Computed values

Crystal & Symmetry & Case & lab value & Functional & Remark & Result \\
\hline
monoclinic ordered Hf0.5Ti0.5S2 & P2/m & strained +2.25% in shear between [010] and [001] & - & rev-vdW-DF2 & without LO-TO splitting & ω_max(Γ) 347 cm⁻¹ \\
hexagonal GaN & P63/mmc & - & GaN (F-43m): highest zone-centre phonon 552 cm⁻¹ & PBE & without LO-TO splitting & ω_max(Γ) 571 cm⁻¹ \\
MgGeNP & P3m1 & - & - & PBEsol & - & frequency of the lowest Γ-point optical mode (negative values denote imaginary frequencies) 136.2 cm⁻¹; ⟨ε∞⟩ 8.049; static refractive index n(0) averaged over directions 2.837 \\
monoclinic PdW2NbSi5 & Cm & cell parameters taken from NbW2GeSi5 & - & rev-vdW-DF2 & - & density of states within about 0.2 eV of the Fermi energy 0.474 states/eV per atom \\
rhombohedral InLiPI & R3m & - & - & PET-OMat-S (machine-learned potential) & - & frequency of the lowest Γ-point optical mode (negative values denote imaginary frequencies) -25.22 cm⁻¹ \\
monoclinic AlInO3 & C2/m & - & - & HSE06@PBE & - & computed band gap 3.57 eV \\
hexagonal LiNaS & P63/mmc & - & - & PBEsol & - & ⟨ε∞⟩ 4.091; static refractive index n(0) averaged over directions 2.023; linear birefringence (e-ray index minus o-ray index) 0.114 \\
KCuO & C2/c & at 2.5 GPa & KCuO (I-4m2) at ambient pressure: volume 19.82 Å³/atom (diffraction) & PBEsol & - & average volume per atom 17.9 Å^3/atom \\
tetragonal PF4I & P4/nmm & - & - & LDA & - & average volume per atom 18.5 Å^3/atom \\
ZrTa8AlC6 & P-6m2 & +1.6% biaxial strain in the (0001) plane & - & SevenNet-l3i5 (machine-learned potential) & - & energy relative to the unstrained structure 6.833 meV per atom; ⟨σ∥⟩ (tension positive) 5.028 GPa \\
B2 TiZn & Pm-3m & - & - & PET-OMAD-S (machine-learned potential) & - & E_f -0.22 eV/atom \\
monoclinic La8N4S3Se3 & Pm & biaxially strained by -2.25% in the (001) plane & - & PBEsol & - & directionally averaged hole effective mass (harmonic mean) 0.971 m₀; energy relative to the unstrained structure 8.130 meV per atom; ⟨σ∥⟩ (tension positive) -2.337 GPa \\
orthorhombic WTa2CN2 & Amm2 & - & - & LDA & - & density 14.72 g/cm3; nearest-neighbor distance averaged over all atoms 2.043 Å; cell parameter a 2.860 Å; unit cell dimension b 9.048 Å; c-axis length 5.107 Å; average W-site bond length (3 nearest neighbors) 1.992 Å \\
monoclinic PdPtTe2S2 & Pm & biaxially strained by -0.8% in the (001) plane & - & r2SCAN+D3(BJ) & - & cell parameter a 4.815 Å; unit cell dimension b 3.784 Å; c-axis length 6.960 Å; density 8.133 g/cm3; nearest-neighbor distance averaged over all atoms 2.499 Å; shortest bond length from S to its first coordination sphere 2.430 Å \\
trigonal CdHgSTe & P3m1 & - & - & PET-OMAD-S (machine-learned potential) & - & average volume per atom 29.5 Å^3/atom \\
vacancy-ordered double perovskite TiCs2Cl6 & - & under 1.5 GPa pressure & TiCs2Cl6 (Fm-3m) at ambient pressure: volume 29.64 Å³/atom (diffraction) & PET-OMat-S+D3(BJ) (machine-learned potential) & - & average volume per atom 27.5 Å^3/atom \\
trigonal Nb2S2SeTe & P3m1 & P3m1 atomic arrangement with 8% mixed pairs & - & optB86b-vdW & doubtful: it includes the strain energy of another functional's geometry & energy measured from that of the P3m1 ordering with an unlike-pair fraction of 23% -14.89 meV per atom \\
CdZnS2 & P-4m2 & - & - & r2SCAN+D3(BJ)-ATM & - & frequency of the lowest Γ-point optical mode (negative values denote imaginary frequencies) 69.02 cm⁻¹ \\
tetragonal Ti2ZrPb3O9 & P4/mmm & - & - & MACE-MPA-0+D3(BJ) (machine-learned potential) & - & frequency of the lowest Γ-point optical mode (negative values denote imaginary frequencies) -195.1 cm⁻¹ \\
Sr4TiCr6O16 & I-43m & - & - & PBE+U & - & maximum spin magnetic moment on a single atom 2.780 μ_B \\
CsMn2P2 & I4/mmm & - & - & PBE & - & E_f -0.51 eV/atom \\
IrNi3Si4 & Cc & - & - & WC & - & density of states within about 0.4 eV of the Fermi energy 0.278 states/eV per atom \\
monoclinic WHfO4 & Pc & - & - & SevenNet-0 (machine-learned potential) & - & frequency of the lowest Γ-point optical mode (negative values denote imaginary frequencies) 69.89 cm⁻¹ \\
TaV3C4 & Pm-3m & - & - & PBEsol & - & density of states within about 0.2 eV of the Fermi energy 0.534 states/eV per atom; isotropic shear modulus μ (Hill approximation) 229.3 GPa; VRH Young's modulus 557.3 GPa; C11 720.7 GPa; C12 128.4 GPa; C44 193.1 GPa \\